{"compound": "Si1 Sn1", "space_group": "Pmma", "system": "-2.4% biaxial strain in the (001) plane", "method": "GFN1-xTB (tight binding)", "volume [Å³ per atom]": 26.4}
{"compound": "Ga2 O5 Zn2", "space_group": "P6_3/mmc", "method": "SevenNet-l3i5 (machine-learned potential)", "elastic constant C44 [GPa]": 45.16}
{"compound": "Mg4 O8 Sn1 Ti1", "space_group": "P2/m", "method": "DFT-r2SCAN", "volume [Å³ per atom]": 10.6}
{"compound": "Ge1 Si3 Sn2", "space_group": "Imm2", "system": "-1% biaxial strain in the (001) plane", "method": "DFT-r2SCAN", "lattice constant a [Å]": 4.059, "lattice constant b [Å]": 4.087, "lattice constant c [Å]": 17.83, "density [g/cm³]": 4.427, "mean distance to the nearest neighbour [Å]": 2.470, "shortest distance from Sn to its first shell of neighbours [Å]": 2.563}
{"compound": "Ru2O3", "space_group": "R-3c", "method": "DFT-PBE", "theoretical band gap [eV]": 0.00}
{"compound": "Bi2 Cl2 Cu2 N1 Sb1", "space_group": "R3m", "system": "at 1.5 GPa", "method": "rev-vdW-DF2", "density of states within about 0.2 eV of the Fermi level [states/eV per atom]": 0.501}
{"compound": "WMoO4", "space_group": "P-6m2", "method": "DFT (LDA)", "theoretical band gap [eV]": 0.41}
{"compound": "Au1 Cl1 Te2", "space_group": "Cmcm", "system": "at 0.5 GPa", "method": "DFT-PBE", "lattice constant a [Å]": 4.106, "lattice constant b [Å]": 12.38, "lattice constant c [Å]": 8.751, "density [g/cm³]": 7.280, "mean distance to the nearest neighbour [Å]": 2.829, "shortest distance from Te to its first shell of neighbours [Å]": 2.713, "expt.": "Au1 Cl1 Te2 (Cmcm): a = 4.02, b = 11.867, c = 8.773 Å (diffraction, on the paper's own axes)"}
{"compound": "Nb1 O6 Sr2 Ti1", "space_group": "P4/mmm", "method": "DFT (LDA)", "density of states within about 0.2 eV of the Fermi level [states/eV per atom]": 0.193}
{"compound": "Ge1 O6 Si1 Zr1", "space_group": "P2", "method": "DFT-PBE", "lattice constant a [Å]": 5.358, "lattice constant b [Å]": 6.167, "lattice constant c [Å]": 5.691, "density [g/cm³]": 2.856, "mean distance to the nearest neighbour [Å]": 1.708, "β of the conventional cell [°]": 117.1}
{"compound": "Fe3 N1 Rh1", "space_group": "Pm-3m", "system": "+1.6% biaxial strain in the (111) plane", "method": "WC", "density of states within about 0.2 eV of the Fermi level [states/eV per atom]": 1.185, "spin polarisation near the Fermi level [%]": -9.19, "largest spin moment on one atom [μB]": 2.140}
{"compound": "Al2AsPO8", "space_group": "I-4", "method": "HSE06@PBE", "theoretical smallest direct gap [eV]": 6.674}
{"compound": "ErPrCo17", "space_group": "R3m", "method": "DFT-PBE", "volume [Å³ per atom]": 12.8}
{"compound": "Ga2 O7 Si2", "space_group": "Fd-3m", "system": "at 6 GPa", "method": "DFT-PBEsol", "hole mass (harmonic mean over directions) [m_e]": 1.454}
{"compound": "Al1 As3 Ga2", "space_group": "P3m1", "method": "PET-OMat-S (machine-learned potential)", "bulk modulus [GPa]": 62}
{"compound": "Al2 Ga1 In1 O6", "space_group": "Cm", "method": "MACE-MPA-0 (machine-learned potential)", "volume [Å³ per atom]": 11.3}
{"compound": "Mo2SSe3", "space_group": "P-3m1", "system": "-1.5% biaxial strain in the (0001) plane", "method": "GFN1-xTB (tight binding)", "remark": "doubtful: it relaxed to a cell whose proportions differ from the given one's by over 8%", "theoretical band gap [eV]": 0.92}
{"compound": "CaS", "space_group": "Fm-3m", "system": "on the lattice of CaSe", "method": "DFT-PBE", "mean electronic relative permittivity": 4.788, "long-wavelength refractive index (mean over directions)": 2.188, "birefringence (extraordinary less ordinary index)": 0.000}
{"compound": "FeSO4", "space_group": "Pnma", "method": "PBE+U", "formation energy [eV per atom]": -1.86, "expt.": "FeSO4 (phase not stated): formation enthalpy -928.4 kJ/mol (298 K)"}
{"compound": "Ag1 Al1 Li2 N2", "space_group": "Pmn2_1", "system": "at 12 GPa", "method": "SCAN", "electron effective mass [electron masses]": 0.40}
{"compound": "Bi1 La1 O6 Sc2", "space_group": "P3m1", "method": "DFT-PBE", "volume [Å³ per atom]": 14.0}
{"compound": "W4AlS8", "space_group": "F-43m", "method": "WC", "density of states within about 0.4 eV of the Fermi level [states/eV per atom]": 0.505}
{"compound": "defect chalcopyrite zinc indium telluride", "system": "-0.5% biaxial strain in the (001) plane", "method": "DFT (LDA)", "strain normal to the (001) plane [%]": 0.498}
{"compound": "ilmenite nickel titanate", "space_group": "R-3", "method": "DFT-PBE", "lattice constant a [Å]": 5.066, "lattice constant c [Å]": 13.82, "density [g/cm³]": 5.013, "mean distance to the nearest neighbour [Å]": 1.918, "expt.": "a = 5.031, c = 13.788 Å (ilmenite, 298 K), density 5 g/cm³ (hexagonal, 298 K)"}